Calculated properties

When Co2 P2 Y1 (space group I4/mmm, tetragonal) is calculated with r2SCAN+rVV10, the atomic volume is 13.6 Å³ per atom.
We ran HSE06 on Ba2 Bi1 La1 O6 (space group C2/m, monoclinic) (under uniaxial strain of -4.5% in the [010] direction) and found that its atomic volume is 16.5 Å³ per atom.
Measurements on Zr3N4 (I-43d) find a volume of 10.94 Å³/atom (diffraction). We ran r2SCAN on Zr3N4 (zirconium(IV) nitride) (space group R-3m, rhombohedral) and found that its atomic volume is 12.3 Å³ per atom.
In the lab, Ge2 Li4 N6 Sr3 (C2/m) shows a volume of 12.94 Å³/atom (diffraction). When Ge2 Li4 N6 Sr3 (space group C2/m, monoclinic) is calculated with SevenNet-0 (machine-learned potential), the atomic volume is 13.3 Å³ per atom.
We ran r2SCAN on Ag1 Bi1 S4 Sn1 (space group Imma, orthorhombic) and found that its atomic volume is 24.6 Å³ per atom.
In experiments on unstrained CuAlS2 (I-42d), the volume is 18.57 Å³/atom (diffraction). When chalcopyrite CuAlS2 (space group I-42d) (-1.5% biaxial strain in the (110) plane) is calculated with HISS, the atomic volume is 18.2 Å³ per atom.
We ran LDA on B4 Nb1 (space group P63/mmc, hexagonal) and found that its atomic volume is 8.5 Å³ per atom.
When Al1 Ir1 Li1 Ta1 (space group F-43m, cubic) (pressure: 4 GPa) is calculated with PBEsol, the atomic volume is 13.9 Å³ per atom.
We ran PBEsol on As1 B2 P1 (space group Cm, monoclinic) and found that its atomic volume is 12.5 Å³ per atom.
When Pd5Ni (space group P4/mmm) is calculated with HSE06 (remark: doubtful), the atomic volume is 14.5 Å³ per atom.
When Ca2Y4Pt5Au (space group I4/mmm) is calculated with PET-MAD-S 1.6 (machine-learned potential), the atomic volume is 21.6 Å³ per atom.
When CsKClI (space group R3m) is calculated with r2SCAN, the atomic volume is 43.5 Å³ per atom.
When Cs2 F6 Pb1 (space group P-3m1, trigonal) (pressure: 6 GPa) is calculated with LDA, the atomic volume is 15.8 Å³ per atom.
We ran HSE06 on Al3 Cu2 Ni1 Ti1 Y2 (space group Amm2, orthorhombic) and found that its atomic volume is 17.5 Å³ per atom.
When LaRuSi3 (space group I4mm) is calculated with mBEEF, the atomic volume is 17.7 Å³ per atom.
As measured, unstrained ZnSe (F-43m) has a volume of 22.55 Å³/atom (diffraction). We ran r2SCAN on zinc-blende ZnSe (space group F-43m) (+2% biaxial strain in the (110) plane) and found that its atomic volume is 23.3 Å³ per atom.